With PBE, we obtain for MnP-type PdSi (Pnma) ((001) biaxial strain, ε = +1.5%) a unit-cell parameter a of 5.701 angstrom, a lattice parameter b of 3.512 angstrom, a lattice parameter c of 6.095 angstrom, a crystal density of 7.321 g cm⁻³, a mean nearest-neighbour distance of 2.466 angstrom and a shortest Si nearest-neighbour distance of 2.466 angstrom. Experiment gives PdSi (Pnma) a = 5.599, b = 3.381, c = 6.133 Å (diffraction, on the paper's own axes). Experiment gives unstrained PdSi (MnP type, Pnma) a density of 7.62 g/cm³ (X-ray density).

With r2SCAN, we obtain for Cu2In3 (C2/m) (external pressure of 5 GPa) a unit-cell parameter a of 5.505 angstrom, a lattice parameter b of 3.145 angstrom, a lattice parameter c of 10.66 angstrom, a crystal density of 8.611 g cm⁻³, a mean nearest-neighbour distance of 2.688 angstrom and a shortest In nearest-neighbour distance of 2.685 angstrom.

With PBE, we obtain for ordered CsPbCl1.5I1.5 (Pmm2) (external pressure of 1.5 GPa) a unit-cell parameter a of 5.875 angstrom, a lattice parameter b of 8.344 angstrom, a lattice parameter c of 8.520 angstrom, a crystal density of 4.641 g cm⁻³, a mean nearest-neighbour distance of 3.074 angstrom and a shortest I nearest-neighbour distance of 3.034 angstrom.

Calculations on MnCoPt2 (Pmmm) (-2.4% axial strain in the [100] direction) with PBEsol yield a unit-cell parameter a of 2.636 angstrom, a lattice parameter b of 3.705 angstrom, a lattice parameter c of 5.388 angstrom, a crystal density of 15.91 g cm⁻³, a mean nearest-neighbour distance of 2.633 angstrom and a shortest Co nearest-neighbour distance of 2.632 angstrom.

Calculations on HfZr2NbO8 (P-4m2) ((110) biaxial strain, ε = -1.5%) with PBEsol yield a unit-cell parameter a of 3.552 angstrom, a lattice parameter c of 10.07 angstrom, a crystal density of 7.610 g cm⁻³, a mean nearest-neighbour distance of 2.063 angstrom, a shortest Zr nearest-neighbour distance of 2.072 angstrom and a longest Zr bond length in the first coordination shell of 2.074 angstrom.

With LDA, we obtain for AgAuNi4Sn4 (Pm) (-2.4% axial strain in the [010] direction) a unit-cell parameter a of 5.266 angstrom, a lattice parameter b of 4.112 angstrom, a lattice parameter c of 7.407 angstrom, a crystal density of 10.50 g cm⁻³, a mean nearest-neighbour distance of 2.541 angstrom and a shortest Ni nearest-neighbour distance of 2.446 angstrom.

Calculations on Mo3Si5C8 (P3m1) ((0001) biaxial strain, ε = +0.75%) with r2SCAN yield a unit-cell parameter a of 3.125 angstrom, a lattice parameter c of 21.65 angstrom, a crystal density of 4.754 g cm⁻³, a mean nearest-neighbour distance of 1.925 angstrom, a shortest Si nearest-neighbour distance of 1.885 angstrom and a longest Si bond length in the first coordination shell of 1.951 angstrom.

With PBEsol, we obtain for La2NiO4 (Fmmm) a unit-cell parameter a of 5.408 angstrom, a lattice parameter b of 5.412 angstrom, a lattice parameter c of 12.41 angstrom, a crystal density of 7.322 g cm⁻³, a mean nearest-neighbour distance of 2.111 angstrom and a shortest Ni nearest-neighbour distance of 1.913 angstrom. Measurements on La2NiO4 (Fmmm) find a density of 7.02 g/cm³ (powder, 298 K, from literature cell parameters, X-ray density).

Calculations on PbTiO3 (Pm-3m) (external pressure of 5 GPa) with PBEsol yield a unit-cell parameter a of 3.887 angstrom, a crystal density of 8.569 g cm⁻³ and a mean nearest-neighbour distance of 2.104 angstrom. As measured, PbTiO3 (P4mm) at ambient pressure has a density of 7.9 g/cm³ (single crystal). As measured, PbTiO3 (cubic perovskite, Pm-3m) at ambient pressure has a = 3.961 Å.

With PBE, we obtain for a nanosheet of HfSnSe2Te2 a unit-cell parameter a of 3.865 angstrom, a lattice parameter b of 6.966 angstrom, a mean nearest-neighbour distance of 2.770 angstrom, a vertical distance between the top and bottom atoms of 3.713 angstrom, a shortest Te nearest-neighbour distance of 2.901 angstrom and a longest Te bond length in the first coordination shell of 3.013 angstrom.

With PBE, we obtain for HgSiNP (P3m1) (-1.5% axial strain in the [11-20] direction) a unit-cell parameter a of 3.638 angstrom, a lattice parameter c of 6.206 angstrom, a crystal density of 6.453 g cm⁻³, a mean nearest-neighbour distance of 1.997 angstrom, a shortest N nearest-neighbour distance of 1.676 angstrom and a longest N bond length in the first coordination shell of 1.676 angstrom.

With PBE, we obtain for ordered Hg0.375Zn0.625Se (Pm) a unit-cell parameter a of 7.267 angstrom, a lattice parameter b of 4.182 angstrom, a lattice parameter c of 13.97 angstrom, a crystal density of 6.193 g cm⁻³, a mean nearest-neighbour distance of 2.526 angstrom and a lattice parameter β (conventional cell) of 99.87 °.